Calculated properties

Calculations on Cd2MgS2Se (No. 119) (+0.8% biaxial strain in the (001) plane) with DFT (r2SCAN) yield an atomic volume of 25.6 Å³/atom.
With HSE06+D3, we obtain for SiH3I (No. 31) an atomic volume of 22.0 Å³/atom. When SiH3I (P21/c) is measured, the volume is 19.59 Å³/atom (diffraction).
Calculations on tetragonal PtS with GFN1-xTB (tight binding) (remark: doubtful: it relaxed to a cell whose proportions differ from the given one's by over 8%) yield an atomic volume of 18.6 Å³/atom. In the lab, it shows a volume of 18.36 Å³/atom (diffraction).
Calculations on Bi2In6SbTe2Se (No. 8) with DFT (r2SCAN) yield an atomic volume of 29.1 Å³/atom.
Calculations on CClN (No. 59) (at 3 GPa) with PET-OMAD-S+D3(BJ) (machine-learned potential) yield an atomic volume of 15.4 Å³/atom. Experiment gives CClN (Pmmn) at ambient pressure a volume of 21.63 Å³/atom (diffraction).
Calculations on ZnSe (No. 160) (-2% biaxial strain in the (0001) plane) with Stillinger-Weber (force field) yield an atomic volume of 22.2 Å³/atom. Experimentally, unstrained ZnSe (F-43m) has a volume of 22.76 Å³/atom (diffraction).
Calculations on BaPtSi3 (I4mm) with r²SCAN+SOC yield an atomic volume of 19.7 Å³/atom.
Calculations on In2BC2 (No. 139) with DFT (PBEsol) yield an atomic volume of 13.3 Å³/atom.
Calculations on Tl2PbBr2I2 (C2/m) with hybrid DFT (HSE06) yield an atomic volume of 40.7 Å³/atom.
With PET-OMAD-S (machine-learned potential), we obtain for VPd2Zn (P4/mmm) an atomic volume of 13.7 Å³/atom.
Calculations on IrCdRbI3BrCl2 (No. 1) with hybrid DFT (HSE06) yield an atomic volume of 36.8 Å³/atom.
Calculations on PbGe3O8 (No. 148) with MACE-MPA-0 (machine-learned potential) yield an atomic volume of 10.1 Å³/atom.
Calculations on ZnNiLaSi (No. 160) with DFT (PBEsol) yield an atomic volume of 18.4 Å³/atom.
With DFT (r2SCAN), we obtain for BiSe2 (Ibam) an atomic volume of 28.2 Å³/atom.
With PET-MAD-S 1.6 (machine-learned potential), we obtain for Ga5ZnHf2 (No. 65) an atomic volume of 16.7 Å³/atom.
Calculations on Sn3Bi2As6 (No. 160) with SevenNet-l3i5 (machine-learned potential) yield an atomic volume of 25.7 Å³/atom.
With DFT (PBEsol), we obtain for MgK2RbCsAs2 (No. 160) an atomic volume of 41.5 Å³/atom.
With PET-OMAD-S (machine-learned potential), we obtain for MgBeGe2As2P2 (C2) an atomic volume of 20.7 Å³/atom.
Calculations on Li7O2Cl3 (No. 139) (at 1.5 GPa) with DFT (r2SCAN) yield an atomic volume of 12.1 Å³/atom.
With r²SCAN+rVV10, we obtain for B5N2P2As (No. 119) (at 2.5 GPa) an atomic volume of 9.5 Å³/atom.
With PET-OMAD-S (machine-learned potential), we obtain for LiAlGe (F-43m) an atomic volume of 17.6 Å³/atom. Experiment gives it a volume of 17.81 Å³/atom (293 K, diffraction).
With DFT (r2SCAN), we obtain for TaLi3Se2Te2 (No. 35) (+1.5% uniaxial strain along [010]) an atomic volume of 33.7 Å³/atom.
With r²SCAN+D3(BJ), we obtain for ZrS2 (No. 186) (+3% uniaxial strain along [11-20]) an atomic volume of 23.4 Å³/atom.
Calculations on CsCl-type LaMg with DFT-LDA yield an atomic volume of 28.7 Å³/atom. When it is measured, the volume is 31.29 Å³/atom (diffraction).